DFT results

## Pd8Ge2Sb [C2/m]
DFT (r2SCAN) results
compression modulus: 148 GPa

## chalcopyrite InGaP2
DFT (r2SCAN) results
formation energy: -0.44 eV per atom

## monoclinic Ag4 Ge2 S7 Zn1 [Cc, no. 9]
hybrid DFT (HSE06) results
calculated E_g^dir: 1.99 eV
calculated E_g (with SOC): 1.90 eV
theoretical density: 4.63 g/cc
energy relative to competing phases: 7 meV/atom

## trigonal scandium zirconium nitride (Sc2ZrN3) [P-3m1, no. 164]
DFT (r2SCAN) results
mean atomic volume: 11.6 A^3/atom

## tetragonal holmium palladium silicide (HoPd5Si) [P4/mmm, no. 123], (112) surface
DFT (r2SCAN) results
vacuum work function: 4.44 eV

## tetragonal lithium copper indium telluride (LiCuIn2Te4) [I-4, no. 82], start: HSE06
G0W0 from HSE06 results
min. E_g^dir (G0W0, HSE06 start): 1.96 eV
G0W0 offset of the lowest direct gap above the band gap (HSE06 starting point): 0.00 eV

## monoclinic Mg2 Na3 S6 Sb1 [C2/m, no. 12]
DFT (r2SCAN) results
compression modulus: 50 GPa

## monoclinic Sc2Mn3Ir intermetallic [C2/m, no. 12], (021) surface
DFT (r2SCAN) results
specific surface energy: 1.75 J m⁻²

## hexagonal hafnium gallium carbide (Hf2Ga3C4) [P6_3/mmc, no. 194]
DFT (r2SCAN) results
compression modulus: 190 GPa

## monoclinic Mg2 O8 Te3 [C2/c, no. 15]
DFT (r2SCAN) results
static relative permittivity ε_r screening a point charge: 13.2

## tetragonal Pt8In intermetallic [I4/mmm, no. 139], (301) surface
the study of adsorption in HSE06 (starting from r2SCAN's structures) results
H adsorption energy (HSE06): -0.687 eV
E_ads of CO (HSE06): -1.88 eV
ΔE_ads(H) − ΔE_ads(CO) (HSE06): 1.19 eV

## orthorhombic Ca4Pd3Cu intermetallic [Pmm2, no. 25], Si_i defect
DFT (r2SCAN) results
remark: with one Pd atom pushed out of its site
partial atomic volume of a single added Si atom: 20.6 Å3

## (211)-oriented B2 HfRu surface
DFT (r2SCAN) results
vacuum work function: 3.46 eV

## double perovskite Sr2EuSbO6
DFT (r2SCAN) results
magnetic moment: 0.60 μB per atom

## rhombohedral bismuth indium oxide (Bi3InO6) [R-3, no. 148]
DFT (r2SCAN) results
r2SCAN electronic dielectric constant: 5.20

## (0001)-oriented trigonal Hf1 S1 Se1 surface [P3m1, no. 156]
band alignment in G0W0 (on r2SCAN's bands) results
ionisation energy of the most stable surface (G₀W₀): 6.82 eV
G0W0 electron affinity: 5.00 eV

## orthorhombic scandium indium sulfide (ScInS3) [Cmc2_1, no. 36]
a fit to the RPA's screening (on r2SCAN's bands) results
inverse screening length μ: 1.25 Å⁻¹

## orthorhombic MnPt5 intermetallic [Cmmm, no. 65]
DFT (r2SCAN) results
modulus of elasticity in shear: 85 GPa
elastic modulus: 228 GPa

## LaMgGa3O7 [Cmm2]
r2SCAN+U, at the ground state's structure results
estimated depth of the Ce³⁺ 5d level below the conduction band edge: -0.36 eV

## orthorhombic lanthanum gallium oxide (La3GaO6) [Cmc2_1, no. 36], Ar_i defect
r2SCAN, against HSE06's band edges results
depth of the donor charge transition level from the CBM: 4.17 eV
energy of the defect's acceptor level (E_VBM = 0): 4.40 eV
ionisation energy of the defect's deepest level with respect to the closer band edge: 1.31 eV

## rhombohedral B2 Ga1 In1 O6 [R-3, no. 148]
DFT (r2SCAN) results
compression modulus: 194 GPa

## orthorhombic magnesium cadmium sulfide (MgCd2S3) [Cmc2_1, no. 36], gap: HSE06, wavelength: 450, thickness: 500
r2SCAN with independent particles and HSE06's gap, at 450 nm results
sub-direct-gap refractive index n(450 nm): 2.39
birefringence at 450 nm (if below the direct band gap): 0.013

## cubic yttrium chromium oxide (Y2Cr2O7) [Fd-3m, no. 227]
r2SCAN+U results
remark: without LO-TO splitting
ω_max(Γ): 710 1/cm

## orthorhombic TbTcAl intermetallic [Imma, no. 74]
DFT (r2SCAN) results
lowest E_f (antisite pair): 0.24 eV

## Ag8Hg3MnGe4O16 [Imm2]
HSEsol results
magnetic moment: 0.16 μB per atom

## (110)-oriented eta-Ti4Zn2N surface
r2SCAN+rVV10 results
specific surface energy: 2.36 J m⁻²

## Nb3SiC [Cmcm], pH: 7
a Pourbaix diagram (r2SCAN, with tabulated energies of ions and oxides) results
ΔG_pbx (pH 7, 1.23 V): 7.46 eV per atom
fraction of atoms, not counting oxygen and hydrogen, that pass into solution or the gas phase at pH 7 and a potential of 1.23 V: 40 %
volume ratio of oxygen-containing solid products to the parent phase at pH 7 and 1.23 V: 1.8

## orthorhombic bismuth indium selenide (BiInSe) [Pnma, no. 62], (100) surface
HSE06, as a correction to r2SCAN+rVV10 results
HSE06 ionisation potential (IP): 5.94 eV
electron affinity (EA) from the HSE06 hybrid functional: 4.92 eV

## triclinic titanium tantalum oxide (TiTa2O6) [P-1, no. 2]
DFT (r2SCAN) results
theoretical density: 8.21 g/cc
cohesive energy: 7.22 eV per atom

## monoclinic O7 Si2 Y2 [P2_1/m, no. 11], ion: Cu, by: interstitial, directions: 1
a search for hops corrected in HSE06 (with a learned potential, which alone relaxed some or all structures) results
HSE06 diffusion barrier for interstitial copper along the most favourable path: 0.87 eV

## quartz (SiO2) [P3_221, no. 154]
r2SCAN+U results
formation energy: -3.12 eV per atom
experimental value: formation enthalpy -911 kJ/mol (α quartz, 298.15 K)

## cubic strontium bismuth bromide (Sr3BiBr3) [I4_132, no. 214]
hybrid DFT (HSE06) results
calculated E_g^dir: 2.10 eV
calculated E_g (with SOC): 1.72 eV